With PBE0, we obtain for monoclinic PbCd3S4 in Cc, no. 9 a computed Eg of 2.5 eV.

With SOGGA, we obtain for rhombohedral Ga5Al2As3Sb4 in R3m, no. 160 (same cell size and shape as Ga5Al2P3Sb4) a computed Eg of 0.0 eV.

Calculations on 1T-PtSe2 in P-3m1 with PBEsol yield a computed Eg of 0.0 eV. In experiments on PtSe2 (1T, P-3m1), the band gap is 0.62 eV (film, bilayer, scanning tunneling spectroscopy).

Calculations on tetragonal Cd2Sn2SeS3 in I4/mmm, no. 139 with WC yield a computed Eg of 0.0 eV.

With HSE06, we obtain for PtIn2GeO6 in R3 (+2.4% uniaxial strain along [0001]) a computed Eg of 0.0 eV.

Calculations on Y3Ta2N5O2 in I4/mmm with LC-ωPBE yield a computed Eg of 6.5 eV.

With HSE06, we obtain for trigonal InGeP in P3m1, no. 156 (same cell size and shape as AlGeP) a computed Eg of 1.4 eV.

Calculations on rhombohedral Y3GaAl3P7 in R3m, no. 160 (same cell size and shape as In3GaAl3P7) with GW (G0W0 from PBEsol) yield a computed Eg of 1.7 eV.

Calculations on monoclinic PbLaAgSe3 in P21/m, no. 11 with PBEsol yield a computed Eg of 1.2 eV.

Calculations on orthorhombic C12H8O4S4 in C2221, no. 20 (+2.4% equibiaxial strain in (001), other strain components zero) with r²SCAN+D3(BJ) yield a computed Eg of 1.7 eV.

With SCAN+rVV10, we obtain for NiAgPd2Sn2 in P3m1 a computed Eg of 0.0 eV.

With PBEsol, we obtain for orthorhombic CdTiO3 in Pnma, no. 62 a computed Eg of 2.2 eV. Measurements on it find a band gap of 2.8 eV (powder, diffuse reflectance).

Calculations on tetragonal TiRu2Ni3Al4 in P4mm, no. 99 with WC yield a computed Eg of 0.0 eV.

Calculations on rhombohedral KBiCl6 in R-3m, no. 166 with evGW@r²SCAN yield a computed Eg of 3.9 eV.

Calculations on orthorhombic Ta3NbW2Ru2 in Pmm2, no. 25 with r2SCAN yield a computed Eg of 0.0 eV.

Calculations on orthorhombic MnCo3Te2Se2 in Cmm2, no. 35 with vdW-DF-cx yield a computed Eg of 0.0 eV.